We ran PBE on HfZrO4 in Pban and found that its cell length a is 5.108 Å, its b-axis length is 5.261 Å, its c is 5.108 Å, its mass density is 8.074 g/cc, its average nearest-neighbour interatomic distance is 2.074 Å and its shortest Zr nearest-neighbour distance is 2.078 Å.

We ran PBE on NiPt3Si4 in Pm, No. 6 and found that its shortest Ni nearest-neighbour distance is 2.364 Å and its maximum first-shell Ni–neighbour separation r_max is 2.877 Å.

We ran MACE-MPA-0+D3(BJ) (machine-learned potential) on MgS in P63mc, No. 186 and found that its lowest ω_opt(Γ) (< 0 if imaginary) is 59.67 cm^-1.

We ran rev-vdW-DF2 on SiMoN2H4 in Amm2, No. 38 and found that its mass density is 2.987 g/cc, its average nearest-neighbour interatomic distance is 1.640 Å, its cell length a is 6.032 Å, its b-axis length is 9.064 Å, its c is 3.174 Å and its mean first-shell distance at the H site is 1.601 Å.

We ran PBE+U on KFeRuF6 in Imma and found that its formation energy is -2.41 eV atom⁻¹.

We ran RPBE on Na2TeO3 in Pma2, No. 28 (+1.5% uniaxial strain along [100]) (remark: doubtful: it includes the strain energy of another functional's geometry) and found that its energy relative to the unstrained structure is -3.800 meV/atom.

When RbSrLaWO6 in F-43m, No. 216 is calculated with HSE06@PBE, the calculated lowest direct bandgap is 4.278 eV.

When In2GaPSb2 in P3m1, No. 156 is calculated with PET-MAD-S 1.6 (machine-learned potential), the elastic constant C44 is 23.04 GPa, the Poisson's ratio from the Hill-averaged bulk and shear moduli is 0.285, the Vickers hardness (empirical model) is 3.759 GPa, the longitudinal wave speed cL in a polycrystal is 3.940 km/s, the transverse acoustic velocity vT in polycrystalline form is 2.160 km/s and the θD from the mean sound velocity is 231.3 K.

We ran PBEsol on ThPt2Si2 in I4/mmm, No. 139 (-2.4% biaxial strain in the (100) plane) and found that its DOS within ~0.2 eV of EF is 0.461 states/eV per atom, its energy relative to the unstrained structure is 20.30 meV/atom and its mean in-plane normal stress in the tension-positive convention is -7.981 GPa.

We ran PBE+U on LiCdFeF6 in P-31c and found that its mean atomic volume is 12.7 Å3/atom.

We ran optB88-vdW on ordered Hf0.5Zr0.25Ti0.25Se2 in P-3m1, No. 164 (+2.4% biaxial strain in the (0001) plane) and found that its mean atomic volume is 26.0 Å3/atom.

When karelianite (V2O3) (-1% biaxial strain in the (10-10) plane) is calculated with PBEsol (remark: doubtful), the DOS within ~0.2 eV of EF is 0.321 states/eV per atom and the spin polarization P close to the Fermi level is 26.44 %.

Experiment gives AgCrS2 (R3m) an ordered moment of 2.66 μB (for Cr, at 1.5 K, by neutron diffraction, on a powder). We ran PBE+U on AgCrS2 in R3m, No. 160 and found that its largest atomic spin magnetic moment is 3.288 Bohr magnetons.

When MoTiN2 in P4/mmm is calculated with r2SCAN, the DOS within ~0.2 eV of EF is 0.582 states/eV per atom, the mean magnitude of the group velocity on the Fermi surface is 5.493 10⁵ m/s, the modulus of rigidity (Hill average) is 125.0 GPa, the modulus of elasticity (Hill average) is 332.2 GPa, the elastic constant C11 is 469.4 GPa and the elastic constant C12 is 354.8 GPa.

We ran PBE on ordered Ba0.8Ca0.2ZrO3 in Cmmm, No. 65 (+2% uniaxial strain along [001]) and found that its mean atomic volume is 15.1 Å3/atom.

We ran SevenNet-0 (machine-learned potential) on CeO in Fm-3m, No. 225 (-1.5% biaxial strain in the (111) plane, other dimensions held) and found that its energy relative to the unstrained structure is 7.824 meV/atom and its mean in-plane normal stress in the tension-positive convention is -5.653 GPa.